Calculated properties

| Compound | Space group | Case | observed | Theory | Remark | Result |
|---|---|---|---|---|---|---|
| Sr2ZrTiO6 | Pmm2 | at 4 GPa | - | WC | - | electron effective mass m* 1.29 m₀ |
| Ge3NiRu5Si3 | Imm2 | - | - | SevenNet-l3i5 (machine-learned potential) | - | bulk elastic modulus 242 GPa |
| YMn2O4 | C2/c | - | - | r²SCAN+rVV10 | not the ground state | max. atomic spin moment ms 4.469 μB |
| BaO6SrTi2 | P4/mmm | - | - | GGA-PBE | - | mean atomic volume 13 Å³ per atom |
| YCo4B | P6/mmm | - | ordered moment 0.6 μB (powder, for Co, neutron diffraction) | GGA-PBEsol | - | density of states N(E) averaged over approximately EF ± 0.4 eV 1.143 states/eV per atom; DOS spin polarization near EF -52.76 %; max. atomic spin moment ms 1.593 μB |
| Cl6GeK2Sn | Pm | ε_biax = -0.75% in the (100) plane | - | GGA-PBEsol | - | electron effective mass m* 1.21 m₀ |
| SSeTe2Zr2 | P3m1 | - | - | PBE+D3(BJ) | doubtful | mean atomic volume 26 Å³ per atom |
| Ge2SSe | Pmn21 | - | - | LDA | - | mean atomic volume 20 Å³ per atom |
| CuFInN | P3m1 | - | - | BLYP | - | lowest optical phonon frequency at Γ (imaginary shown as negative) -104.9 cm⁻¹ |
| Ge2SrZn2 | I4/mmm | uniaxial strain ε = +2% along [100] | - | GGA-PBEsol | - | density of states N(E) averaged over approximately EF ± 0.2 eV 0.226 states/eV per atom; strain-induced change in total energy 2.111 meV atom⁻¹; uniaxial normal stress (compression negative) 1.663 GPa |
| LiLaGeP2 | Pmmm | - | - | GGA-PBE | - | heat of formation -0.7 eV atom⁻¹ |
| Se8Sn3Zr | R-3m | keeping the ZrSn3S8 lattice | - | HSE | - | calculated E_gap 0.0 eV |
| CsCl-type AlRu | - | - | shear modulus 106 GPa (polycrystal, experimental column of Table 8), Young's modulus 267 GPa | GGA-PBE | - | density of states N(E) averaged over approximately EF ± 0.2 eV 0.814 states/eV per atom; average Fermi velocity 5.449 10⁵ m/s; arithmetic mean of the Voigt and Reuss shear moduli 106.3 GPa; E_VRH 271.6 GPa; elastic modulus C11 315.4 GPa; elastic modulus C12 147.0 GPa |
| rock-salt YAs | Fm-3m | - | - | BLYP | - | bulk elastic modulus 70 GPa |
| TaZrN2 | P-6m2 | - | - | LAK | - | mean atomic volume 12 Å³ per atom |
| Pb4CdSe3Te2 | Cm | - | - | HSE | - | calculated min. direct gap 1.112 eV |
| CsCl-type InRh | Pm-3m | - | - | GGA-PBEsol | - | heat of formation -0.4 eV atom⁻¹ |
| CdF3HMg | Cmcm | keeping the MgZnHF3 lattice | - | HSE03 | - | calculated min. direct gap 7.020 eV |
| GeMg4O8Zr | C2/m | - | - | rigid-ion Morse (force field) | - | mean atomic volume 11 Å³ per atom |
| L12 PtNi3 | Pm-3m | - | - | GGA-PBE | - | density of states N(E) averaged over approximately EF ± 0.2 eV 1.602 states/eV per atom; DOS spin polarization near EF -71.04 %; max. atomic spin moment ms 0.772 μB |
| Cu3Pt | Pm-3m | - | - | GGA-PBE | - | bulk elastic modulus 167 GPa |
| F6Li2Ti | P42/mnm | - | - | r²SCAN | - | calculated min. direct gap 5.107 eV |
| TaHf4C2N3 | R-3m | +2.4% biaxial strain in the (0001) plane | - | PET-OMAD-S (machine-learned potential) | - | mean atomic volume 12 Å³ per atom |
| CdMgO3Zn | P-3m1 | ε_biax = -1% in the (11-20) plane | - | GGA-PBEsol | - | c 15.25 angstrom; mass per unit volume 6.562 g/cm3; ⟨dNN⟩ 2.143 angstrom; minimum first-shell distance around Zn 2.112 angstrom; longest Zn bond length in the first coordination shell 2.176 angstrom; relative change in the (11-20) interplanar spacing 0.926 % |